DFT results

AgScSSe (Cm) (biaxially strained by -3% in the (010) plane, cell otherwise fixed) was studied in MACE-MPA-0 (machine-learned potential) (remark: without LO-TO splitting), where its highest phonon wavenumber at q = 0 (without LO–TO splitting) equals 296 cm^-1.
NbRb2CsSe3Te (Cm) (+1% [010] uniaxial strain) was studied in DFT (r2SCAN) (remark: without LO-TO splitting), where its highest phonon wavenumber at q = 0 (without LO–TO splitting) equals 319 cm^-1.
Within PET-OMAD-S (machine-learned potential), Zn2CuZr (F-43m) (remark: without LO-TO splitting) is found to have a highest phonon wavenumber at q = 0 (without LO–TO splitting) of 224 cm^-1.
LuAsO4 (lutetium orthoarsenate) (I41/a) (at the lattice parameters of LuVO4) was studied in DFT (r2SCAN) (remark: without LO-TO splitting), where its highest phonon wavenumber at q = 0 (without LO–TO splitting) equals 815 cm^-1. In experiments on unstrained LuAsO4 (I41/amd), the highest zone-centre phonon is 905 cm⁻¹ (polarised Raman).
Within DFT (r2SCAN), CdAu2I4 (I-42m) (remark: without LO-TO splitting) is found to have a highest phonon wavenumber at q = 0 (without LO–TO splitting) of 141 cm^-1.
BiSrAsO6 (P312) ((0001) biaxial strain, ε = -1.2%) was studied in DFT (PBEsol) (remark: without LO-TO splitting), where its highest phonon wavenumber at q = 0 (without LO–TO splitting) equals 646 cm^-1.
Within DFT (PBEsol), BiFe2SbO8 (Immm) (remark: without LO-TO splitting) is found to have a highest phonon wavenumber at q = 0 (without LO–TO splitting) of 684 cm^-1.
Within SevenNet-0 (machine-learned potential), NiFe7 (Im-3m) (remark: without LO-TO splitting) is found to have a highest phonon wavenumber at q = 0 (without LO–TO splitting) of 317 cm^-1.
Within DFT (r2SCAN), LaOBr (lanthanum oxide bromide) (P4/nmm) (remark: without LO-TO splitting) is found to have a highest phonon wavenumber at q = 0 (without LO–TO splitting) of 456 cm^-1.
Sn3Cd5Se8 (R-3m) ((0001) biaxial strain, ε = -3%) was studied in DFT (PBEsol) (remark: without LO-TO splitting), where its highest phonon wavenumber at q = 0 (without LO–TO splitting) equals 161 cm^-1.
Within PET-MAD-S 1.6 (machine-learned potential), VAu3Se4 (P-43m) (remark: without LO-TO splitting) is found to have a highest phonon wavenumber at q = 0 (without LO–TO splitting) of 278 cm^-1.
Within DFT (r2SCAN), AuAlS2 (P2/c) (+1.5% uniaxial strain along [001]) (remark: without LO-TO splitting) is found to have a highest phonon wavenumber at q = 0 (without LO–TO splitting) of 434 cm^-1.
Within PET-OMat-S+D3(BJ) (machine-learned potential), Al2CaSe4 (I422) (remark: without LO-TO splitting) is found to have a highest phonon wavenumber at q = 0 (without LO–TO splitting) of 418 cm^-1.
Within DFT (PBEsol), VRh4 (I4/m) (remark: without LO-TO splitting) is found to have a highest phonon wavenumber at q = 0 (without LO–TO splitting) of 235 cm^-1.
Within DFT (PBEsol), Ga5IrLa (P4/mmm) (at the lattice parameters of LaCoGa5) (remark: without LO-TO splitting) is found to have a highest phonon wavenumber at q = 0 (without LO–TO splitting) of 249 cm^-1.
Ti2CuAl3 (R-3m) (+2.25% biaxial strain in the (11-20) plane) was studied in hybrid DFT (HSE06) (remark: without LO-TO splitting), where its highest phonon wavenumber at q = 0 (without LO–TO splitting) equals 512 cm^-1.
CuLi2 (I4/mmm) (at the lattice parameters of Ag2Cu) was studied in DFT (PBEsol) (remark: without LO-TO splitting), where its highest phonon wavenumber at q = 0 (without LO–TO splitting) equals 348 cm^-1.
MgCdSSe (R3m) (-0.75% biaxial strain in the (0001) plane) was studied in DFT (r2SCAN) (remark: without LO-TO splitting), where its highest phonon wavenumber at q = 0 (without LO–TO splitting) equals 313 cm^-1.
Within DFT (LDA), Mg4P2O (I4/mmm) (remark: without LO-TO splitting) is found to have a highest phonon wavenumber at q = 0 (without LO–TO splitting) of 590 cm^-1.
LiS8 (P-1) was studied in rVV10 (remark: without LO-TO splitting), where its highest phonon wavenumber at q = 0 (without LO–TO splitting) equals 665 cm^-1.
AgSeO3 (P-1) was studied in r2SCAN+D3(BJ) (remark: doubtful: it relaxed to a cell whose proportions differ from the given one's by over 8%; without LO-TO splitting), where its highest phonon wavenumber at q = 0 (without LO–TO splitting) equals 784 cm^-1.
Within DFT (PBEsol), HgCdMgSe3 (Cm) (remark: without LO-TO splitting) is found to have a highest phonon wavenumber at q = 0 (without LO–TO splitting) of 276 cm^-1.
Al2GaAs2Sb (Cm) was studied in DFT (r2SCAN) (remark: without LO-TO splitting), where its highest phonon wavenumber at q = 0 (without LO–TO splitting) equals 355 cm^-1.
Within DFT (LDA), TlHCl2 (R-3m) (remark: without LO-TO splitting) is found to have a highest phonon wavenumber at q = 0 (without LO–TO splitting) of 969 cm^-1.